DFT results

Within LDA, cubic CdBa3F8 (No. 221) is found to have a V/N of 17 Å3/atom. Within WC, trigonal Mg2SrAs2 (No. 164) is found to have a V/N of 25 Å3/atom. zircon-type ScAsO4 was studied in PET-OMAD-S (machine-learned potential), where its V/N equals 12 Å3/atom. Within PBEsol, trigonal GaSrGeH (No. 156) is found to have a V/N of 19 Å3/atom. Within LDA, tetragonal ordered Ga0.5Al0.5P (No. 115) is found to have a V/N of 20 Å3/atom. Within LDA, CaWO4 (I41/a) is found to have a V/N of 12 Å3/atom. Experimentally, CaWO4 (I41/a) has a volume of 13.03 Å³/atom (diffraction). Within PBEsol, orthorhombic Ti2ZrWN2 (No. 38) is found to have a V/N of 13 Å3/atom. Within PET-MAD-S 1.6 (machine-learned potential), rock salt TiC (-1.5% axial strain in the [111] direction) is found to have a V/N of 10 Å3/atom. When unstrained TiC (Fm-3m) is measured, the volume is 10.13 Å³/atom (diffraction). tetragonal ZrHfCSi (No. 123) was studied in MACE-MPA-0 (machine-learned potential), where its V/N equals 16 Å3/atom. monoclinic MgCN2 (No. 12) was studied in PBEsol, where its V/N equals 11 Å3/atom. Li2RhGa (F-43m) was studied in PBEsol, where its V/N equals 13 Å3/atom. In experiments on Li2RhGa (F-43m), the volume is 13.72 Å³/atom (diffraction). Within PBEsol, cubic Ag (No. 225) ((001) in-plane biaxial strain of -1.5%) (remark: doubtful: the k-mesh, or the interpolation on it, may be too coarse) is found to have a V/N of 17 Å3/atom. Experiment gives unstrained Ag (Fm-3m) a volume of 17.06 Å³/atom (diffraction).